First-principles data

At the MACE-MPA-0 (machine-learned potential) level, CrVCN [P4/mmm] shows a volume per atom of 8.4 A^3/atom.
At the rigid-ion Morse (force field) level, Ba2SrTi3O9 [Cm] (-0.5% isotropic strain within the (001) plane) (remark: doubtful) shows a volume per atom of 12.5 A^3/atom.
At the PET-OMAD-S (machine-learned potential) level, PtTl4 [Im-3m] (at 2 GPa) shows a volume per atom of 26.9 A^3/atom.
According to Stillinger-Weber (force field), Cd2SSe [Pmn21] has a volume per atom of 26.2 A^3/atom.
At the GGA-PBEsol level, CsCl-type FeAl (-1.2% isotropic strain within the (001) plane) shows a volume per atom of 11.4 A^3/atom. Experiment gives unstrained FeAl (Pm-3m) a volume of 12.32 Å³/atom (diffraction).
According to PW91+U, cubic perovskite BaMoO3 (at 15 GPa) has a volume per atom of 12.6 A^3/atom.
According to r²SCAN, Be2C [Fm-3m] has a volume per atom of 6.8 A^3/atom. In experiments on Be2C (Fm-3m), the volume is 6.77 Å³/atom (diffraction).
At the GGA-PBE level, Mo5Ge3 [I4/mcm] (-0.8% isotropic strain within the (001) plane) shows a volume per atom of 15.1 A^3/atom.
At the GGA-PBEsol level, Ag3As [Pmm2] (+1% isotropic strain within the (001) plane) shows a volume per atom of 17.3 A^3/atom.
At the GGA-PBE level, Sr2CaGa3Sn3H3 [R3] shows a volume per atom of 22.4 A^3/atom.
According to PBE+D3(BJ), Pt3Se2Te4 [Cm] has a volume per atom of 22.7 A^3/atom.
According to GGA-PBEsol, NaBiS2 [R-3m] (+1.6% isotropic strain within the (0001) plane) has a volume per atom of 23.9 A^3/atom.
According to r²SCAN, AuCuSn2 [P3m1] (-1.2% isotropic strain within the (0001) plane) has a volume per atom of 20.4 A^3/atom.
According to MACE-MPA-0 (machine-learned potential), ZnGeO2 [Cmc21] has a volume per atom of 12.8 A^3/atom.
According to PBE+D3(BJ), BiSbSeTe2 [R3m] has a volume per atom of 30.7 A^3/atom.
At the PET-OMat-S (machine-learned potential) level, TaNbN2 [P-6m2] shows a volume per atom of 11.0 A^3/atom.
According to GGA-PBE, HgO [F-43m] has a volume per atom of 18.6 A^3/atom. When HgO (Imm2) is measured, the volume is 16.13 Å³/atom (diffraction).
According to MACE-MPA-0 (machine-learned potential), Cd2AsBr [R3m] (at 2 GPa) has a volume per atom of 30.6 A^3/atom.
According to GGA-PBEsol, TlGaBi2 [P4/mmm] has a volume per atom of 27.8 A^3/atom.
According to PBE+D3(BJ), Mo3ReS5Se3 [P3m1] (+0.8% biaxial strain in the (0001) plane) has a volume per atom of 18.4 A^3/atom.
At the PET-OMat-S (machine-learned potential) level, Pt3Se4Te2 [C2/m] (at 1.5 GPa) shows a volume per atom of 22.5 A^3/atom.
According to PET-OMat-S+D3(BJ) (machine-learned potential), GeSiO4 [Cmmm] (+2% uniaxial strain along [100]) has a volume per atom of 8.8 A^3/atom.
At the r²SCAN level, MnS [Fm-3m] (remark: not the ground state) shows a volume per atom of 17.8 A^3/atom. In experiments on MnS (Fm-3m), the volume is 17.82 Å³/atom (diffraction).
At the r²SCAN level, L12 Ag3In shows a volume per atom of 18.4 A^3/atom. In the lab, it shows a volume of 17.79 Å³/atom (diffraction).
According to PET-OMAD-S (machine-learned potential), cubic SrTiO3 (-1% isotropic strain within the (001) plane) has a volume per atom of 11.6 A^3/atom. Experiment gives unstrained SrTiO3 (Pm-3m) a volume of 11.85 Å³/atom (diffraction).
At the GGA-PBEsol level, ScInGa2O6 [R3] shows a volume per atom of 10.8 A^3/atom.
At the GGA-PBEsol level, FePt2Ni3 [P4/mmm] (+2% biaxial strain in the (001) plane) shows a volume per atom of 12.4 A^3/atom.
According to PBE+U, GdNiGe [Pnma] has a volume per atom of 18.4 A^3/atom.
At the r²SCAN level, Ba2LaTaO6 [R-3] (+3% isotropic strain within the (0001) plane) shows a volume per atom of 16.8 A^3/atom.
At the vdW-DF2 level, AuHgSn8 [C222] (-0.8% uniaxial deformation along [100]) shows a volume per atom of 31.8 A^3/atom.
According to MACE-MPA-0+D3(BJ) (machine-learned potential), B2NP [Cmm2] (at 1 GPa) (remark: doubtful: it relaxed to a cell whose proportions differ from the given one's by over 8%) has a volume per atom of 11.2 A^3/atom.
According to GGA-PBE, rutile SnO2 [P42/mnm] has a volume per atom of 12.9 A^3/atom. In the lab, it shows a volume of 11.97 Å³/atom (diffraction).